DFT results

| Formula | Space group | Theory | Result | experimental value |
|---|---|---|---|---|
| Zn2HfTiN4 | Pm | DFT-HSE06 | theoretical smallest valence-to-conduction band separation at the same k-point 2.78 eV; density 7.54 g/cm3; energy relative to competing phases 38 meV/atom | - |
| Na3AlF6 | R3 | DFT-HSE06 | theoretical VBM–CBM gap 9.2 eV | - |
| SrCd4O5 | I4/m | DFT-HSE06 | theoretical VBM–CBM gap 1.6 eV | - |
| Mn2O3 | Im-3 | DFT-r2SCAN | maximum local moment m_max 4.55 Bohr magnetons; saturation magnetisation μ_0M_s 1.30 T; magnitude of the spin polarisation P at the Fermi energy 100 %; energy change from FM to the most stable non-FM ordering -8.5 meV per magnetic atom | Mn2O3 (Pbca): ordered moment = 4.2 μB (for Mn, 2 K, neutron powder diffraction) |
| TiNbMn2Co4 | R-3m | DFT-r2SCAN | maximum local moment m_max 3.46 Bohr magnetons; saturation magnetisation μ_0M_s 1.25 T; magnitude of the spin polarisation P at the Fermi energy 85 %; energy change from FM to the most stable non-FM ordering 38 meV per magnetic atom | - |
| Lu2S3 | Pnma | r2SCAN+rVV10 | density 7.39 g/cm3; energy relative to competing phases 27 meV/atom; cohesion energy 5.99 eV/atom | Lu2S3 (corundum, R-3c): density = 6.25 g/cm³ (X-ray density, X-ray diffraction) |
| Ni3O3(OH) | C2/m | r2SCAN+U | enthalpy of formation -1.1 eV/atom | - |
| Hf3Ni4Si4 | Immm | DFT-PBE | modulus of rigidity 110 GPa; Young's modulus E 273 GPa | - |
| Mn2Fe6S11 | C2 | DFT-r2SCAN | density 3.32 g/cm3; energy relative to competing phases 50 meV/atom; cohesion energy 4.14 eV/atom | - |
| Y9Zr4Rh4Sb13 | Imm2 | DFT-PBEsol | V/N 25 A^3/atom | - |
| SmScSb | I4/mmm | DFT-PBE | enthalpy of formation -0.9 eV/atom | - |
| CoZn2Ga2 | Pn-3m | DFT-r2SCAN | magnetic moment per atom 0.0 Bohr magnetons per atom | - |